DFT results

| crystal | symmetry | functional | result | experiment |
|---|---|---|---|---|
| Al₂SnBr₈ | C2/m | r2SCAN+rVV10 | electron density of states mass 1.4 m_e; effective density of conduction states at 300 K 4.3e+19 per cm³; distance to the next conduction band 0.31 eV; hole mass 2.8 m_e; hole density of states mass 5.5 m_e; effective density of valence states at 300 K 3.3e+20 per cm³ | - |
| Mg2MnO4 | Cmmm | r2SCAN+U | elastic constant (C11) 221 GPa; elastic constant (C12) 79.7 GPa; elastic constant (C13) 44.2 GPa; elastic constant (C22) 257 GPa; elastic constant (C23) 67.2 GPa; elastic constant (C33) 368 GPa | - |
| Sr₂CoFeO₆ | Cmmm | r2SCAN+U | net magnetic moment 0.70 μB per atom | SrFe0.5Co0.5O3 (alloy, Pm-3m): saturation moment per atom 0.6 μB |
| La₇Mo₇O₃₀ | R-3 | r2SCAN+U | electron density of states mass 1.3 m_e; effective density of conduction states at 300 K 3.6e+19 per cm³; distance to the next conduction band of its spin 0.11 eV; distance to the conduction bottom of the other spin 0.11 eV; hole mass 50 m_e; hole density of states mass 8.8 m_e | - |
| Cs₂K₃PuO₆ | C2/m | r2SCAN | formation energy -2.06 eV per atom | - |
| C₈H₃Cl₂CuNO₄ | P2₁/c | r2SCAN+rVV10 | electrons per atom (filled shells, Cu 3d) 9.2; band centre from the valence band top (filled shells, Cu 3d) -2.64 eV; electrons per atom (filled shells, C 2p) 2.3; band centre from the valence band top (filled shells, C 2p) -5.79 eV; electrons per atom (filled shells, O 2p) 4.6; band centre from the valence band top (filled shells, O 2p) -4.72 eV | - |
| Am₂Ti₃O₈ | C2/m | HSE06 | sizes of the largest moments within atomic spheres (Am) 5.85 μB; sizes of the largest moments within atomic spheres (Ti) 0.20 μB | - |
| SrAu₄ZnIn | I-4m2 | r2SCAN | wavelength (dip in reflectance) 740 nm; reflectance (dip in reflectance) 65 % | - |
| Ac₆NpO₁₂ | R-3 | r2SCAN+U | other spins edge below the valence band top 0.00 eV; other spins edge above the conduction band bottom 0.13 eV | - |
| C16H18O2S | P21 | r2SCAN+rVV10 | mean Bader basin volume (C) 10.1 Å³; mean Bader basin volume (H) 6.5 Å³; mean Bader basin volume (O) 15.0 Å³; mean Bader basin volume (S) 27.2 Å³ | - |
| double perovskite strontium yttrium ruthenate | - | r2SCAN | field gradient Vzz (Sr) -4.33 ×10²¹ V/m²; field gradient's asymmetry (Sr) 0.46; quadrupole coupling size (Sr) 31.9 MHz; highest NQR line (Sr) 5.23 MHz; field gradient Vzz (Y) 0.93 ×10²¹ V/m²; field gradient's asymmetry (Y) 0.52 | - |
| AuCr₄S₈ | F-43m | HSE06 | calculated band gap 0.00 eV | - |
| KCuP₃O₉ | P1 | r2SCAN | volume 14.8 Å³ per atom | - |
| yttrium sesquichloride | C2/m | r2SCAN+rVV10 | mean Bader charge (Cl) -0.80 e | - |
| Na₄Ac₃NpS₈ | R-3m | r2SCAN+rVV10 | magnetisation 0.11 T | - |
| Ba₃Pd₄Si₄ | Immm | r2SCAN | mean Bader charge (Ba) 1.26 e; mean Bader charge (Pd) -0.79 e; mean Bader charge (Si) -0.16 e | - |